Simulation summary

compound & symmetry & system & functional & remark & volume [Å³ per atom] & experimental value \\
\hline
γ-Si3N4 & Fd-3m & - & vdW-DF-cx & - & 8.4 & Si3N4 (P63/m): volume = 10.40 Å³/atom (295 K, diffraction) \\
Sc5AlN6 & C2/m & +1.5% uniaxial strain along [100] & PET-OMAD-S+D3(BJ) (machine-learned potential) & - & 10.5 & - \\
PdIr & R-3m & +1.2% biaxial strain in the (0001) plane & DFT-PBEsol & - & 14.5 & - \\
AcBr3 & P63/m & - & r2SCAN+D4 & - & 33.3 & volume = 33.06 Å³/atom (diffraction) \\
G-phase Ti$_{6}$Ni$_{16}$Ge$_{7}$ & - & - & DFT-PBEsol & - & 12.3 & - \\
trigonal Cd$_{4}$Zn$_{2}$S$_{3}$Se$_{3}$ & No. 164 & - & DFT-PBE & - & 20.8 & - \\
monoclinic Ti$_{3}$S$_{2}$Se$_{2}$Te$_{2}$ & No. 12 & - & DFT (LDA) & - & 21.7 & - \\
monoclinic Pb$_{2}$Hg$_{2}$SeTe$_{3}$ & No. 8 & +2.4% [010] uniaxial strain & SevenNet-0 (machine-learned potential) & - & 36.0 & - \\
monoclinic CoNi$_{3}$Si$_{4}$ & No. 6 & (010) in-plane biaxial strain of +3% & CHGNet 0.3.0 (machine-learned potential) & doubtful: it relaxed to a cell whose proportions differ from the given one's by over 8% & 12.1 & - \\
cubic Fe$_{4}$Co$_{3}$Ni & No. 229 & -2% [111] uniaxial strain & DFT-PBE & - & 11.4 & - \\
Li2AuGe & F-43m & - & DFT-PBE & - & 15.3 & volume = 14.68 Å³/atom (diffraction) \\
orthorhombic VW & No. 65 & (001) in-plane biaxial strain of -2% & MACE-MPA-0 (machine-learned potential) & - & 14.6 & - \\
hexagonal Fe$_{2}$PI & No. 187 & - & revPBE & - & 18.3 & - \\
monoclinic Mg$_{3}$Al$_{2}$N$_{4}$ & No. 15 & - & PET-MAD-S 1.6 (machine-learned potential) & - & 10.9 & - \\
MgSnO2 & Imma & -3.6% uniaxial strain along [010] & r2SCAN+D3(BJ) & - & 16.1 & - \\
In2PAs & R3m & - & PET-OMAD-S (machine-learned potential) & - & 26.8 & - \\